| Crystal | Space group | System | Method | Remark | Mean atomic volume [A^3/atom] | observed |
|---|---|---|---|---|---|---|
| PbGe3O8 | Cmmm | - | DFT-r2SCAN | - | 10.4 | - |
| MgSiNSb | P3m1 | +2% uniaxial strain along [0001] | SevenNet-0+D3(BJ) (machine-learned potential) | doubtful: it relaxed to a cell whose proportions differ from the given one's by over 8% | 18.7 | - |
| Ni3Au | Pm-3m | - | EAM (force field) | - | 12.4 | - |
| Ge3O8Si | P2/m, #10 | +0.8% equibiaxial strain in (010) | PET-OMAD-S (machine-learned potential) | - | 9.1 | - |
| InS4SbTl2 | P-42c, #112 | - | PET-OMAD-S (machine-learned potential) | - | 26.9 | - |
| C2Na2Pd | P-3m1, #164 | P = 2.5 GPa | SevenNet-0 (machine-learned potential) | - | 17.1 | - |
| N2OSi2 | Cmc21, #36 | uniaxial [100] strain of +1.2% | PET-MAD-S 1.6+D3(BJ) (machine-learned potential) | - | 11.9 | unstrained N2OSi2 (Cmc21): volume = 11.70 Å³/atom (diffraction) |
| La2Sc2SnSi | I4mm | +1% biaxial strain in the (001) plane | DFT-PBE | - | 28.1 | - |
| MgLu2O4 | I4/mmm | - | DFT-PBEsol | - | 11.4 | - |
| O9SnSr3Zr2 | Cmmm, #65 | P = 12 GPa | DFT-PBEsol | - | 13.0 | - |
| CoNi2PtSi4 | Pm, #6 | +2.4% equibiaxial strain in (001) | DFT-PBEsol | - | 12.9 | - |
| CdSiAsCl | P3m1 | at 6 GPa | vdW-DF-C09 | - | 22.4 | - |
| beta-N4Sn3 | P63/m, #176 | uniaxial [11-20] strain of +0.75% | DFT-PBE | - | 17.2 | - |
| GeHf2O8Si | I-4, #82 | - | DFT-PBEsol | - | 9.9 | - |
| AsBiO4 | I41/a, #88 | - | MACE-MPA-0 (machine-learned potential) | - | 13.2 | volume = 12.58 Å³/atom (diffraction) |
| Li2O6TeZr | R3, #146 | +1.6% equibiaxial strain in (0001) | r²SCAN+D3(BJ)-ATM+SOC | - | 10.8 | unstrained Li2O6TeZr (R3): volume = 10.70 Å³/atom (diffraction) |
| defect chalcopyrite Al2CdSe4 | - | - | SevenNet-0 (machine-learned potential) | - | 26.8 | volume = 25.20 Å³/atom (diffraction) |
| In3NPAs | P3m1 | -0.75% uniaxial strain along [0001] | PBE+D3(BJ) | - | 23.2 | - |
| AlGa4P5 | I-4, #82 | - | DFT-PBE | - | 20.9 | - |
| Mo4SSe3Te4 | Pm, #6 | - | r²SCAN+rVV10 | - | 22.8 | - |
| MgO2Zn | R-3m, #166 | - | SevenNet-l3i5+D3(BJ) (machine-learned potential) | - | 9.6 | - |
| Ba2FeMnO6 | P4/mmm, #123 | uniaxial [100] strain of -0.8% | PET-OMat-S (machine-learned potential) | - | 13.0 | - |
| LiO2V | I41/amd, #141 | uniaxial [110] strain of +2.4% | DFT-PBE | - | 8.9 | - |
| Co4Mn3 | R-3m, #166 | -1% equibiaxial strain in (0001) | MEAM (force field) | - | 11.3 | - |
| TiTaAl4 | Amm2 | -2% uniaxial strain along [010] | DFT-PBEsol | - | 15.5 | - |
| GeSb2Te4 | I-4m2 | - | DFT-PBEsol | - | 30.5 | - |
| Ca3Pb | Pm-3m | +1% biaxial strain in the (110) plane | DFT-r2SCAN | - | 32.7 | - |
| CdTe3Zn2 | C2221, #20 | +1.5% equibiaxial strain in (100) | DFT-r2SCAN | - | 31.0 | - |
| O6SnSr2Ti | P4/mmm, #123 | - | AM05 | - | 12.8 | - |
| In2NiO6Sn | P-6m2, #187 | +3.6% equibiaxial strain in (0001) | DFT-PBEsol | - | 12.8 | - |
| CNNbTa | R3m, #160 | - | DFT-PBE | - | 11.0 | - |
| CdGeIn2O6 | P-6m2, #187 | P = 15 GPa | LAK | - | 12.3 | - |